Computed values

| formula | space group | case | functional | remark | mean atomic volume [Å³ per atom] | measured |
|---|---|---|---|---|---|---|
| anti-La2O3-type Mg3Sb2 | - | (0001) in-plane biaxial strain of -1.5% | DFT (r2SCAN) | - | 25.6 | unstrained Mg3Sb2 (P-3m1): volume = 26.18 Å³/atom (diffraction) |
| rhombohedral CuAg7O4 | R-3m | (10-10) in-plane biaxial strain of -1% | DFT-PBE | - | 17.8 | - |
| rhombohedral Ca3SiGe5 | R3 | - | PBE+D3(BJ) | - | 22.7 | - |
| nevskite (bismuth monoselenide) | - | - | DFT (LDA) | - | 28.2 | BiSe (Fm-3m): volume = 26.87 Å³/atom (diffraction) |
| monoclinic GeSi2N4 | P2_1/m | (001) in-plane biaxial strain of -1.6% | GFN1-xTB (tight binding) | - | 11.6 | - |
| InAlO3 | R32 | - | PET-MAD-S 1.6 (machine-learned potential) | - | 10.5 | - |
| rock-salt LaN | Fm-3m | - | DFT-PBEsol | - | 18.1 | volume = 18.50 Å³/atom (diffraction) |
| monoclinic Rb2CuV2O7 | Cc | - | PBE+U | - | 20.4 | - |
| orthorhombic TiTa | Cmmm | under uniaxial strain of -0.8% in the [100] direction | revPBE | - | 17.9 | - |
| rhombohedral ordered SnSe0.5Te0.5 | R-3m | - | DFT-PBE | - | 30.2 | - |
| orthorhombic BeZnSeTe | Pmm2 | (100) in-plane biaxial strain of +2.4% | DFT (LDA) | - | 22.3 | - |
| Ti2Si3C3Sn2 | R3m | - | DFT (LDA) | - | 14.9 | - |
| rhombohedral SnZrO3 | R3m | (0001) in-plane biaxial strain of +1% | DFT (r2SCAN) | - | 14.8 | - |
| auricupride (AuCu3) | - | (001) in-plane biaxial strain of +1.6% | DFT-PBEsol | - | 13.1 | unstrained AuCu3 (Pm-3m): volume = 13.08 Å³/atom (diffraction) |
| CaPbCl4 | P4/nmm | - | rev-vdW-DF2 | - | 26.3 | - |
| orthorhombic PbRuO4 | Cmmm | at 8 gigapascals | DFT-PBE | - | 12.3 | - |
| TbTe2 | P4/nmm | +1.5% biaxial strain in the (001) plane | DFT-PBEsol | - | 28.8 | - |
| monoclinic ordered Sn0.25Si0.5Ge0.25S2 | P2 | - | MACE-MPA-0 (machine-learned potential) | doubtful: it relaxed to a cell whose proportions differ from the given one's by over 8% | 37.0 | - |
| 1T-chromium disulfide | - | - | DFT (LDA) | doubtful: the cells may be in different spin or electronic states, so their differences needn't come from the stated change | 15.7 | - |
| LiSbHf2O6 | I-42m | - | DFT-PBEsol | - | 12.6 | - |
| trigonal SnPb3 | P3m1 | - | DFT (LDA) | - | 37.7 | - |
| Li2Mn2Al2O7 | P-31c | - | PBE+U | - | 13.6 | - |
| C11b Hf2Cu | - | - | vdW-DF-C09 | - | 18.0 | volume = 18.64 Å³/atom (diffraction) |
| trigonal LaYSc2O6 | P-3m1 | (0001) in-plane biaxial strain of +0.75% | PET-OMat-S (machine-learned potential) | - | 14.6 | - |
| monoclinic AlB7N6P2 | Cm | - | PET-MAD-S 1.6+D3(BJ) (machine-learned potential) | - | 10.9 | - |
| rhombohedral ordered Al0.5Ga0.5N | R-3m | - | PET-MAD-S 1.6 (machine-learned potential) | - | 8.8 | - |
| trigonal Ta4WZrC6 | P3m1 | - | DFT-PBEsol | - | 11.1 | - |
| orthorhombic Mg2TlAlBr8 | Cmmm | - | PET-MAD-S 1.6 (machine-learned potential) | - | 29.6 | - |
| MnRhGe | Ima2 | - | DFT-PBE | - | 14.8 | volume = 14.71 Å³/atom (diffraction) |
| tetragonal ordered NiGa0.5Al0.5 | P4/mmm | (110) in-plane biaxial strain of -1% | DFT-PBE | - | 12.2 | - |
| hexagonal MgIn2SiO6 | P-6m2 | - | DFT-PBE | - | 11.8 | - |
| alpha-Sr2VO4 | I4/mmm | - | DFT (r2SCAN) | - | 13.1 | volume = 13.22 Å³/atom (diffraction) |